{"compound": "NbWSe3Te", "space_group": "P3m1", "system": "As substituting for Te (site 2 of 2), 1 in 6", "method": "r2SCAN+rVV10", "cell length a [Å]": 3.429, "unit-cell parameter c [Å]": 26.43, "⟨d⟩ from the doped site to its 3 NNs [Å]": 2.524, "volumetric strain based on volume per atom [%]": -1.081}
{"compound": "NiCu3Ag3Zn", "space_group": "Amm2", "method": "r²SCAN", "density [g/cc]": 9.594, "average distance from each atom to its closest neighbor [Å]": 2.609, "cell length a [Å]": 3.634, "cell parameter along the b axis [Å]": 7.817, "unit-cell parameter c [Å]": 7.778, "average distance d_avg from Cu to the 12 nearest atoms [Å]": 2.678}
{"compound": "Pd3Ge", "space_group": "I4/mcm", "system": "Cu_Pd (13-fold site), 1 of 24 replaced", "method": "r²SCAN", "electronic density of states near the Fermi level (within about 0.4 eV) [states/eV per atom]": 0.281}
{"compound": "La4Fe3CoSn4N4", "space_group": "I-42m", "method": "MACE-MPA-0 (machine-learned potential)", "polycrystalline shear wave velocity [km/s]": 1.817, "Debye temperature derived from elastic moduli [K]": 232.9}
{"compound": "TaPtAl", "space_group": "F-43m", "system": "Al_Pt^{0}, relative to the pure elements, supercell of 24 atoms", "method": "rSCAN", "remark": "doubtful: it includes the strain energy of another functional's geometry", "E_form [eV]": 5.27}
{"compound": "HfNi2Si3", "space_group": "C2/m", "system": "C_i^{0}, relative to the pure elements, supercell of 48 atoms", "method": "vdW-DF3-opt2", "remark": "doubtful: it includes the strain energy of another functional's geometry", "E_form [eV]": 2.13}
{"compound": "Sr2Cu3O5", "space_group": "Cmmm", "method": "r²SCAN", "electronic density of states near the Fermi level (within about 0.4 eV) [states/eV per atom]": 0.253}
{"compound": "W4MoS7Se3", "space_group": "Cm", "system": "W_i^{0}, 30-atom host supercell", "method": "vdW-DF-cx", "theoretical largest gap near E_F [eV]": 0.301, "theoretical E_LUMO − E_HOMO [eV]": 0.000}
{"compound": "Ti2Cu3Al3", "space_group": "Pmmm", "system": "Cu_Ti^{0}, relative to the pure elements, supercell of 32 atoms", "method": "r2SCAN-L", "remark": "doubtful: it includes the strain energy of another functional's geometry", "E_form [eV]": 0.98}
{"compound": "stannite silver zinc tin sulfide", "system": "Au_Ag, 1 of 8 replaced", "method": "r²SCAN", "cell length a [Å]": 5.481, "unit-cell parameter c [Å]": 12.20, "⟨d⟩ from the doped site to its 4 NNs [Å]": 2.674, "volumetric strain based on volume per atom [%]": 0.048}
{"compound": "β-GaSe", "space_group": "P63/mmc", "system": "Ta substituting for Se, 1 in 16", "method": "rMS-RPBEl", "remark": "doubtful: it includes the strain energy of another functional's geometry", "ΔE_sub [eV]": 5.75}
{"compound": "CuGa2Te4", "space_group": "I-42m", "method": "PBEsol", "electronic density of states near the Fermi level (within about 0.4 eV) [states/eV per atom]": 0.412}
{"compound": "In2AlSb3", "space_group": "Pmmn", "system": "neutral Al interstitial, 24-atom cell", "method": "HSE06", "electronic density of states near the Fermi level (within about 0.4 eV) [states/eV per atom]": 0.320}
{"compound": "BaCuSn", "space_group": "C2/m", "system": "(010) surface plane, t_film = 8.7 Å", "method": "N12", "electronic density of states near the Fermi level (within about 0.2 eV) [states/eV per atom]": 0.447}
{"compound": "Sc4FeZn3", "space_group": "P4/mmm", "method": "PBEsol", "volume per atom [Å3/atom]": 17.1}
{"compound": "Ta3Ni2", "space_group": "I4/mmm", "method": "r2SCAN+rVV10", "electronic density of states near the Fermi level (within about 0.2 eV) [states/eV per atom]": 0.692}
{"compound": "Sc3Cu3Se4S2", "space_group": "Cm", "method": "PBEsol", "bulk modulus B_0 [GPa]": 85}
{"compound": "Cr3Si-type V3Ni", "system": "Mo_V, 1 of 24 replaced", "method": "HSE06", "ΔE_sub [eV]": 0.42}
{"compound": "BaLaTe2", "space_group": "P4/mmm", "method": "LDA", "electronic density of states near the Fermi level (within about 0.4 eV) [states/eV per atom]": 0.639}
{"compound": "Sr4GaBi", "space_group": "C2/c", "system": "Pb_Bi, 1 of 4 replaced", "method": "HSE06", "ΔE_sub [eV]": 0.76}
{"compound": "Ta3Mo", "space_group": "P-1", "system": "v_Mo^{0}, Ta-rich limit, 32-atom supercell", "method": "r²SCAN", "E_form [eV]": 3.56}
{"compound": "ZrPt8", "space_group": "C2/m", "method": "optPBE-vdW", "theoretical bandgap energy [eV]": 0.00}
{"compound": "NbFeSe2", "space_group": "P2_1/c", "system": "Ru_Fe, 1 of 8 replaced", "method": "rVV10", "cell length a [Å]": 7.647, "cell parameter along the b axis [Å]": 6.160, "unit-cell parameter c [Å]": 7.929, "⟨d⟩ from the doped site to its 9 NNs [Å]": 2.647, "volumetric strain based on volume per atom [%]": 0.865}
{"compound": "TiRhCuSn", "space_group": "F-43m", "system": "neutral Ti-on-Cu antisite, 32-atom cell, from the pure elements", "method": "PBEsol", "remark": "doubtful", "E_form [eV]": -0.33}
{"compound": "FeC6N6H8O2", "space_group": "C2/m", "system": "F substituting for O, 1 in 4", "method": "LDA", "cell spin magnetic moment [Bohr magnetons]": 7.001, "maximum local spin moment [Bohr magnetons]": 3.320}
{"compound": "FeCo4", "space_group": "I4/m", "system": "(110) surface, 13.2 Å film", "method": "WC", "electronic density of states near the Fermi level (within about 0.2 eV) [states/eV per atom]": 1.207, "spin polarization P close to the Fermi level [%]": -75.95, "maximum local spin moment [Bohr magnetons]": 2.696}
{"compound": "CrNi2", "space_group": "I4/mmm", "system": "(001) surface plane, t_film = 21.3 Å", "method": "HISS", "electron work function [eV]": 4.20}
{"compound": "Co5Ni", "space_group": "P-62m", "method": "r²SCAN", "electronic density of states near the Fermi level (within about 0.2 eV) [states/eV per atom]": 0.795, "spin polarization P close to the Fermi level [%]": -66.69, "maximum local spin moment [Bohr magnetons]": 1.868}
{"compound": "Lu3BiO3", "space_group": "C2/m", "system": "Sn_Bi, 1 of 4 replaced", "method": "r²SCAN", "cell length a [Å]": 12.96, "cell parameter along the b axis [Å]": 3.689, "unit-cell parameter c [Å]": 11.69, "⟨d⟩ from the doped site to its 21 NNs [Å]": 3.543, "volumetric strain based on volume per atom [%]": 0.213}
{"compound": "CaScIn6", "space_group": "P4/mmm", "system": "v_Sc^{0}, relative to the pure elements, supercell of 32 atoms", "method": "mBEEF", "remark": "doubtful: it includes the strain energy of another functional's geometry", "E_form [eV]": 1.72}
{"compound": "EuH2", "space_group": "Pnma", "system": "(010) surface, 7.3 Å film", "method": "HSE06", "theoretical bandgap energy [eV]": 1.44, "measured": "bulk EuH2 (Pnma): band gap 1.85 eV (optical absorption)"}
{"compound": "ScIn7N8", "space_group": "C2/m", "system": "Sc_In^{0} (site 3 of 4), relative to the pure elements, supercell of 32 atoms", "method": "r2SCAN+D3(BJ)-ATM", "E_form [eV]": -4.22}